First-principles data

LAK run on 4H-Ge [P6₃/mmc], +2% uniaxial strain along [0001] finished: atomic volume = 25 Å³ per atom [experiment: unstrained Ge (Fd-3m): volume 22.64 Å³/atom (298 K, diffraction)]